Simulation summary

Task: estimate the r2SCAN meta-GGA result for LaHg$_3$Al (I4mm, no. 107) ((001) biaxial strain, ε = -1%).
Answer: volume 23.9 Å³ per atom

Q: What does DFT-LDA give for B1 ZnO?
A: The volume is 9.3 Å³ per atom.
As measured, ZnO (P63mc) has a volume of 11.90 Å³/atom (293 K, diffraction).

Q: What does r²SCAN+rVV10 give for NbReMo2Se8 (Pmm2)?
A: The volume is 20.6 Å³ per atom.

Task: estimate the HSE06 hybrid DFT result for MoAu$_3$ (R$\bar{3}$m, no. 166).
Answer: volume 16.8 Å³ per atom